First-principles data

[MACE-MPA-0 (machine-learned potential)] Mg6SnO8 (space group Fm-3m): E_f = -2.57 eV atom⁻¹
[EAM (force field)] Co2Pt3Ni2 (space group I4mm): atomic volume = 12.5 Å³/atom
[PET-OMat-S (machine-learned potential)] Mn2Ga5 (space group P4/mbm), -1.5% biaxial strain in the (001) plane: atomic volume = 14.5 Å³/atom [experimental value: unstrained Mn2Ga5 (P4/mbm): volume 15.19 Å³/atom (293 K, diffraction)]
[r²SCAN] CdFeC2O6 (space group R-3), spin-restricted: atomic volume = 9.8 Å³/atom
[GGA-PBEsol] Rh7Ag (space group Fm-3m), +2.4% biaxial strain in the (001) plane, other dimensions held: density of states within about 0.2 eV of the Fermi energy = 1.680 states/eV per atom, elastic strain energy = 27.39 meV per atom, average of the two in-plane principal stresses (tension taken as positive) = 12.23 GPa
[GGA-PBEsol] D019 WIr3 (space group P63/mmc): lattice constant a = 5.490 Å, c lattice constant = 4.382 Å, density = 22.08 g cm⁻³, average nearest-neighbour interatomic distance = 2.703 Å [experimental value: a = 5.496, c = 4.39 Å (diffraction)]
[HISS] Sc2CoSn (space group P4/mmm): calculated energy band gap = 0.00 eV
[r²SCAN] InGa5BP7 (space group R3m): E_f = -0.34 eV atom⁻¹